Calculated properties

Task: estimate the r2SCAN+rVV10 result for Ba₂AsBr (R-3m).
Answer: volume per atom 38.0 Å³/atom

Q: What does r2SCAN give for Sc4As3Se (Cmmm)?
A: The DOS(E$_{F}$) is 0.24 per eV per atom.

Q: What does r2SCAN give for monoclinic Rb$_{8}$ZrMo$_{6}$O$_{24}$ (C2/m)?
A: The B/G ratio is 2.52, the longitudinal sound velocity v$_{L}$ is 3.27 km/s, the shear wave velocity is 1.66 km/s, the mean acoustic wave velocity is 1.86 km/s, the Θ$_{D}$ is 210 K and the minimum lattice thermal conductivity is 0.53 W/m-K.

Q: What does r2SCAN give for hexagonal sodium thallide (P6$_{3}$/mmc)?
A: The volume per atom is 29.6 Å³/atom.
Measurements on NaTl (Fd-3m) find a volume of 25.97 Å³/atom (diffraction).

Task: estimate the r2SCAN result for tetragonal Mg$_{2}$NiPd (P4/mmm).
Answer: unscreened Drude plasma energy 6.10 eV, smallest eigenvalue of the unscreened plasma frequency tensor 5.40 eV, lowest volume plasmon energy E$_{p}$ 12.43 eV, plasmonic FOM (−Re ε/Im ε) at 633 nm 0.48, α$_{s}$ (opaque sample) 31 % and luminous transmittance T$_{lum}$ for a 10 nm thin film 29 %

Task: estimate the r2SCAN result for pyrite-type plumbic oxide.
Answer: mean Pb Bader volume 13.7 Å^3 and mean O Bader volume 12.4 Å^3

Task: estimate the r2SCAN result for monoclinic Ca$_{2}$RhNbO$_{6}$ (P2$_{1}$/c).
Answer: single-crystal elastic constant C44 84.1 GPa, single-crystal elastic constant C55 67.2 GPa, single-crystal elastic constant C66 125 GPa, single-crystal elastic constant C15 -4.3 GPa, single-crystal elastic constant C25 -9.9 GPa and single-crystal elastic constant C35 24.6 GPa

Task: estimate the r2SCAN result for tetragonal Ru$_{4}$ZnSi$_{3}$ (P4/mmm).
Answer: PDOS(E$_{F}$) of ruthenium 4d orbitals per eV per atom of Ru 0.71, PDOS(E$_{F}$) of zinc 3d orbitals per eV per atom of Zn 0.041 and PDOS(E$_{F}$) of silicon 3p orbitals per eV per atom of Si 0.11

Task: estimate the r2SCAN result for orthorhombic CuNi$_{2}$S$_{3}$ (Fdd2).
Answer: DOS(E$_{F}$) 0.63 per eV per atom

Q: What does r2SCAN give for AgZn2WO6 (P1) (remark: Some of its fitted couplings may be false, so none of these values can be relied on)?
A: The average spin moment per Ag atom including induced moments is 1 μB.

Task: estimate the r2SCAN result for BaPt2O6 (P-31m).
Answer: net spin moment 0.00 μ_B/atom

Task: estimate the r2SCAN result for Ca2Mg4Zn3 (C2/m).
Answer: single-crystal elastic constant C46 4.7 GPa